compound & space group & case & theory & result & lab value \\
\hline
Bi$_{2}$Ca$_{2}$Ba & P$\bar{3}$m1, #164 & - & hybrid DFT (HSE06) & calculated direct gap E$_{g}$,dir 1.654 eV; harmonic mean of the directional hole effective masses 0.333 m₀ & - \\
Li$_{2}$Ba$_{2}$SbBi & P$\bar{6}$m2, #187 & - & PBE0 & mean atomic volume 32.4 Å³ per atom & - \\
CuLa$_{2}$LiO$_{2}$Se$_{2}$ & P$\bar{4}$m2, #115 & on the lattice of LiLa2CuO2S2 & rMS-RPBEl & calculated direct gap E$_{g}$,dir 2.136 eV & - \\
In3GaAs4 & P-4m2 & - & DFT (r2SCAN) & calculated direct gap E$_{g}$,dir 0.163 eV & In0.75Ga0.25As (alloy, F-43m): band gap = 0.57 eV (12 K, band-to-band photoluminescence peak) \\
CaSrNCl & P$\bar{3}$m1, #164 & - & SG4 & mean atomic volume 20.6 Å³ per atom & - \\
SnGe5Pb2 & R3m & - & hybrid DFT (HSE06) & calculated energy band gap 0.00 eV & - \\
MnCu$_{2}$SiSe$_{2}$Te$_{2}$ & Fmm2, #42 & - & PET-OMat-S+D3(BJ) (machine-learned potential) & mean atomic volume 23.5 Å³ per atom & - \\
CdLi$_{2}$Br$_{4}$ & P$\bar{4}$2m, #111 & - & DFT (PBEsol) & incompressibility 13 GPa & - \\